Calculated properties

- Ag5Fe2F12 (C2/m): r2SCAN+U mean spins with what they induce (Fe) 5 μB
- orthorhombic Sb$_2$Se$_3$ (Pnma): r2SCAN+rVV10 gap slope with pressure -26.5 meV/GPa, calculated gap slope with log volume 0.64 eV, calculated least direct gap slope with log volume 0.86 eV, hydrostatic bulk modulus 23.9 GPa [observed: pressure slope of the gap = -140 meV/GPa, bulk modulus = 32.7 GPa (powder, pressure-volume equation of state)]
- Cu$_3$Au$_4$Ga (Cmmm): r2SCAN meta-GGA states at the Fermi level 0.29 per eV per atom
- InMo4Se8 (F-43m): r2SCAN meta-GGA effective density of valence states at 300 K 5.5e+20 per cm³, distance to the next valence band of its spin 0.03 eV, distance to the valence top of the other spin 0.09 eV
- Ru7B3 (P63mc): r2SCAN meta-GGA mean Bader charge (Ru) 0.05 e, mean Bader charge (B) -0.11 e
- Zr$_2$SbAs (P6$_3$/mmc): r2SCAN meta-GGA elastic constant (C11) 166 GPa, elastic constant (C12) 75.8 GPa, elastic constant (C13) 88.5 GPa, elastic constant (C33) 186 GPa, elastic constant (C44) 107 GPa
- Ni$_2$Rh$_2$Ir (R$\bar{3}$m): r2SCAN meta-GGA states at the Fermi level 1.20 per eV per atom
- Na$_2$UGeO$_6$ (P4$_2$/m): r2SCAN meta-GGA calculated least direct gap 2.71 eV, calculated band gap with spin-orbit coupling 2.44 eV